Simulation summary

r²SCAN predicts that ScCdSbTe in P63mc, No. 186 has a K_0 of 51 GPa.

r2SCAN+rVV10 predicts that CuAu3Ga2Al2Te8 in P-4, No. 81 has a K_0 of 58 GPa.

r²SCAN gives ScGaNb2O8 in Cm, No. 8 a K_0 of 175 GPa.

r²SCAN predicts that LaPd3Au9 in C2/m, No. 12 has a K_0 of 133 GPa.

r2SCAN+rVV10 predicts that Ru2NbIn in Fm-3m, No. 225 has a K_0 of 237 GPa.

In experiments on NiTe2 (P-3m1), the bulk modulus is 53.3 GPa (synchrotron powder XRD at room temperature). r²SCAN gives nickel ditelluride in Pnma, No. 62 a K_0 of 62 GPa.

r2SCAN+rVV10 gives MgZn3Sb4 in P21 a K_0 of 53 GPa.

r2SCAN+rVV10 predicts that Na2MgSiS4 in I-42m, No. 121 has a K_0 of 38 GPa.